DFT results

Calculations on rhombohedral Ga$_3$AlN$_3$P (R3m, rhombohedral) (-1% (0001) biaxial strain) with PBEsol on HSE06 bands + SOC yield a mean mobility of electrons over crystal directions at room temperature of 1154 cm² V⁻¹ s⁻¹, a mean electron mobility in the plane of strain at room temperature of 1095 cm² V⁻¹ s⁻¹, an electron mobility μ$_⊥$ (perpendicular to the strained plane, T = 300 K) of 1273 cm² V⁻¹ s⁻¹, a directionally averaged hole mobility at room temperature of 82.51 cm² V⁻¹ s⁻¹, an average hole mobility in the strained plane at room temperature of 106.9 cm² V⁻¹ s⁻¹ and a mobility of holes along the normal to the strained plane at room temperature of 33.74 cm² V⁻¹ s⁻¹.

With PBEsol on HSE06 bands + SOC, we obtain for orthorhombic Y$_2$ScInN$_4$ (Cmmm, orthorhombic) (external pressure of 2.5 GPa) a mean mobility of electrons over crystal directions at room temperature of 279.0 cm² V⁻¹ s⁻¹.

With PBEsol on HSE06 bands + SOC, we obtain for rhombohedral ZnO (R3m, rhombohedral) (+4.5% uniaxial deformation along [0001]) a mean mobility of electrons over crystal directions at room temperature of 370.5 cm² V⁻¹ s⁻¹, an electron mobility along the stress direction at room temperature of 408.2 cm² V⁻¹ s⁻¹ and an electron mobility μ$_e$ at room temperature averaged over directions normal to the stress axis of 351.7 cm² V⁻¹ s⁻¹. Measurements on unstrained ZnO (zincite, P63mc) find an electron mobility of 200 cm²/(V s) (lattice mobility).

Calculations on CdI2-type SiS$_2$ (+2.25% uniaxial deformation along [11$\bar{2}$0]) with PBEsol on HSE06 bands + SOC yield a mean mobility of electrons over crystal directions at room temperature of 144.6 cm² V⁻¹ s⁻¹, an electron mobility along the stress direction at room temperature of 296.8 cm² V⁻¹ s⁻¹, an electron mobility μ$_e$ at room temperature averaged over directions normal to the stress axis of 68.55 cm² V⁻¹ s⁻¹, a directionally averaged hole mobility at room temperature of 33.31 cm² V⁻¹ s⁻¹, a hole mobility parallel to the applied stress at room temperature of 27.10 cm² V⁻¹ s⁻¹ and an average hole mobility perpendicular to the stress at room temperature of 36.41 cm² V⁻¹ s⁻¹.

Calculations on wurtzite InP (P6$_3$mc, hexagonal) with PBEsol on HSE06 bands + SOC yield a mean mobility of electrons over crystal directions at room temperature of 3437 cm² V⁻¹ s⁻¹, a 300 K electron mobility parallel to the basal plane of 3216 cm² V⁻¹ s⁻¹, a μ$_e$ along c at room temperature of 3879 cm² V⁻¹ s⁻¹, a mean electron mobility in the plane of strain at room temperature of 3547 cm² V⁻¹ s⁻¹, an electron mobility μ$_⊥$ (perpendicular to the strained plane, T = 300 K) of 3216 cm² V⁻¹ s⁻¹ and a directionally averaged hole mobility at room temperature of 135.6 cm² V⁻¹ s⁻¹. Experimentally, InP (F-43m) has an electron mobility of 4600 cm²/(V s) (295 K) and an electron mobility of 5400 cm²/(V s) (300 K, handbook's upper value for pure samples). Experimentally, InP (sphalerite, F-43m) has an electron mobility of 4600 cm²/(V s) (298 K). Experimentally, InP (zincblende, F-43m) has a hole mobility of 0.015 m²/(V s) (298 K).

With PBEsol on HSE06 bands + SOC, we obtain for rhombohedral Sc$_2$InAlN$_4$ (R$\bar{3}$m, rhombohedral) a mean mobility of electrons over crystal directions at room temperature of 232.9 cm² V⁻¹ s⁻¹, a 300 K electron mobility parallel to the basal plane of 238.1 cm² V⁻¹ s⁻¹, a μ$_e$ along c at room temperature of 222.7 cm² V⁻¹ s⁻¹, a directionally averaged hole mobility at room temperature of 133.6 cm² V⁻¹ s⁻¹, a mobility of holes parallel to the basal plane at room temperature of 72.30 cm² V⁻¹ s⁻¹ and a c-axis μ$_p$ at room temperature of 256.3 cm² V⁻¹ s⁻¹.

With PBEsol on HSE06 bands + SOC, we obtain for tetragonal TiSiC$_2$ (P$\bar{4}$m2, tetragonal) (external pressure of 1.5 GPa) (remark: doubtful: the differences between the cells may be largely numerical noise or rounding) a mean mobility of electrons over crystal directions at room temperature of 981.8 cm² V⁻¹ s⁻¹, a 300 K electron mobility parallel to the basal plane of 633.0 cm² V⁻¹ s⁻¹ and a μ$_e$ along c at room temperature of 1679 cm² V⁻¹ s⁻¹.

With PBEsol on HSE06 bands + SOC, we obtain for GaAlB2N4 (Amm2) (-0.75% biaxial strain in the (001) plane) a mean mobility of electrons over crystal directions at room temperature of 316.3 cm² V⁻¹ s⁻¹, a mean electron mobility in the plane of strain at room temperature of 209.3 cm² V⁻¹ s⁻¹, an electron mobility μ$_⊥$ (perpendicular to the strained plane, T = 300 K) of 530.3 cm² V⁻¹ s⁻¹, a directionally averaged hole mobility at room temperature of 154.6 cm² V⁻¹ s⁻¹, an average hole mobility in the strained plane at room temperature of 179.5 cm² V⁻¹ s⁻¹ and a mobility of holes along the normal to the strained plane at room temperature of 104.7 cm² V⁻¹ s⁻¹.

Calculations on trigonal MgCdZnS$_3$ (P3m1, trigonal) (-1.2% (0001) biaxial strain) with PBEsol on HSE06 bands + SOC yield a mean mobility of electrons over crystal directions at room temperature of 308.5 cm² V⁻¹ s⁻¹, a mean electron mobility in the plane of strain at room temperature of 304.0 cm² V⁻¹ s⁻¹, an electron mobility μ$_⊥$ (perpendicular to the strained plane, T = 300 K) of 317.4 cm² V⁻¹ s⁻¹, a directionally averaged hole mobility at room temperature of 16.18 cm² V⁻¹ s⁻¹, an average hole mobility in the strained plane at room temperature of 23.61 cm² V⁻¹ s⁻¹ and a mobility of holes along the normal to the strained plane at room temperature of 1.324 cm² V⁻¹ s⁻¹.

Calculations on 2H-SiC (P63mc) with PBEsol on HSE06 bands + SOC yield a mean mobility of electrons over crystal directions at room temperature of 1711 cm² V⁻¹ s⁻¹, a 300 K electron mobility parallel to the basal plane of 1399 cm² V⁻¹ s⁻¹, a μ$_e$ along c at room temperature of 2334 cm² V⁻¹ s⁻¹, an electron mobility along the stress direction at room temperature of 1399 cm² V⁻¹ s⁻¹, an electron mobility μ$_e$ at room temperature averaged over directions normal to the stress axis of 1867 cm² V⁻¹ s⁻¹ and a directionally averaged hole mobility at room temperature of 141.4 cm² V⁻¹ s⁻¹. In experiments on SiC (4H, P63mc), the electron mobility is 400 cm²/(V s) (1e+18 carriers per cm³, approximate value) and the electron mobility is 0.1 m²/(V s), or 1000 cm²/(V s) (along c). In experiments on SiC (6-layer polytype, P63mc), the hole mobility is 90 cm²/(V s) (300 K, handbook's upper value for pure samples). In experiments on SiC (6H, P63mc), the electron mobility is 400 cm²/(V s) (in the basal plane, 300 K, donor density 1e16 cm-3).

With PBEsol on HSE06 bands + SOC, we obtain for InPS4 (I-4) (+0.5% uniaxial strain along [001]) a mean mobility of electrons over crystal directions at room temperature of 58.09 cm² V⁻¹ s⁻¹, an electron mobility along the stress direction at room temperature of 47.87 cm² V⁻¹ s⁻¹, an electron mobility μ$_e$ at room temperature averaged over directions normal to the stress axis of 63.20 cm² V⁻¹ s⁻¹, a directionally averaged hole mobility at room temperature of 19.39 cm² V⁻¹ s⁻¹, a hole mobility parallel to the applied stress at room temperature of 22.24 cm² V⁻¹ s⁻¹ and an average hole mobility perpendicular to the stress at room temperature of 17.97 cm² V⁻¹ s⁻¹.

Calculations on ZnHfN2 (P3m1) (at 15 GPa) with PBEsol on HSE06 bands + SOC yield a mean mobility of electrons over crystal directions at room temperature of 20.73 cm² V⁻¹ s⁻¹, a 300 K electron mobility parallel to the basal plane of 27.08 cm² V⁻¹ s⁻¹, a μ$_e$ along c at room temperature of 8.040 cm² V⁻¹ s⁻¹, a directionally averaged hole mobility at room temperature of 159.7 cm² V⁻¹ s⁻¹, a mobility of holes parallel to the basal plane at room temperature of 196.2 cm² V⁻¹ s⁻¹ and a c-axis μ$_p$ at room temperature of 86.53 cm² V⁻¹ s⁻¹.